DFT results

Crystal	Symmetry	System	lab value	Method	Remark	Net magnetic moment [μB per atom]
FeWS₂Se₂	C2/m	in the unit cell of SnWS₂Se₂	-	r2SCAN+rVV10	-	0.61
Gd₂Sc₂O	P4/mmm	at p = 8 GPa	-	PBEsol	-	2.81
VFeIrNi	Pmmm	-	-	PBEsol	doubtful	0.40
CeAs5	P21/m	at 3 GPa	-	PBEsol+SOC	-	0.04
Ca₃Mn₂O₇	I4/mmm	-	-	r2SCAN+rVV10	not the ground state	0.50
MnPt₃	P4/mmm	ε_biax = +0.8% in the (001) plane	MnPt3 (Pm-3m): net moment = 1.01 μB/atom (give or take 0.08, on a bulk sample)	v2-sregTM	-	0.00
γ-Na₂UF₆	-	-	-	r2SCAN-L	-	0.22
Ba3ScCo2O9	P-3m1	-	-	PBEsol	-	0.21
Pd₃NiCu₂	P4/mmm	-	-	PBEsol	-	0.22
Pu₂Co	P6̄2m	-	-	PBEsol	-	3.46
Zr₂CoAs₂	P6₃/mmc	-	-	revTPSS	-	0.14
RhCo₄Ni	P3m1	-	-	r2SCAN	-	1.44
EuMgAl₃	I4̄m2	-	-	HISS	-	1.43
Eu₃SnSeTe₃	R3m	-	-	HISS	-	2.62
FeBr₃	R3̄	at p = 0.5 GPa	-	HISS	-	0.00
V₂Pt₂Se₅Te₃	P3m1	-	-	LDA	-	0.23